DFT results

r2SCAN+D3(BJ)-ATM gives Sc₂AlGaN₄ [Cm, monoclinic] a hole effective mass (harmonic mean over directions) of 0.454 m_0.

r2SCAN+D3(BJ) gives AuScO₂ [P4/mmm, tetragonal] a volume of 14 Å³ per atom.

MACE-MPA-0 (machine-learned potential) gives SrMgB8 [Pmn21] a volume of 10 Å³ per atom.

rev-vdW-DF2 predicts that HfSSe [P3m1, trigonal] (uniaxially strained by +1.5% along [11̄00]) (remark: without LO-TO splitting) has an ω_max(Γ) of 298 cm⁻¹.

DFT-PBEsol predicts that Cs₂PbO₃ [Cmc2₁, orthorhombic] (under 4 GPa) has a volume of 20 Å³ per atom.

DFT-PBE gives wurtzite MgTe (-2.4% equibiaxial strain in (0001)) a computed band-gap energy of 2.4 eV. In experiments on unstrained MgTe (β, wurtzite, P63mc), the band gap is 3.49 eV (direct).

DFT-r2SCAN predicts that LaBi₅Al₂O₁₂ [Cm, monoclinic] has a mean distance between the bismuth site and the 7 closest atoms of 2.502 Å.

DFT-PBEsol gives Mo2N [I41/amd] an a-axis length of 4.217 Å, a c of 7.948 Å, a ρ of 9.675 g/cm3 and a mean nearest-neighbor separation of 2.075 Å. Experimentally, it has a = 4.21, c = 8.06 Å (tetragonal) and a density of 9.3 g/cm³ (β, tetragonal).

DFT-PBE gives Ni [Fm3̄m, cubic] (-1.5% equibiaxial strain in (001)) a computed band-gap energy of 0.0 eV. Experimentally, unstrained Ni (Fm-3m) has a band gap of 0 eV (a metal, no gap).

PBE+U gives Sr2MnO4 [I4/mmm] a magnetization M of 0.0 μ_B/atom.

DFT-PBE predicts that Y₁₀NiHg₃ [P6₃/mmc, hexagonal] has a volume of 28 Å³ per atom.

PBE+D3 predicts that tetragonal LaOF [P4/nmm, tetragonal] (uniaxially strained by -2.4% along [110]) has a ΔE vs. the undeformed cell of 5.203 meV atom⁻¹ and a stress along the uniaxial loading direction (positive for tension) of -4.311 GPa.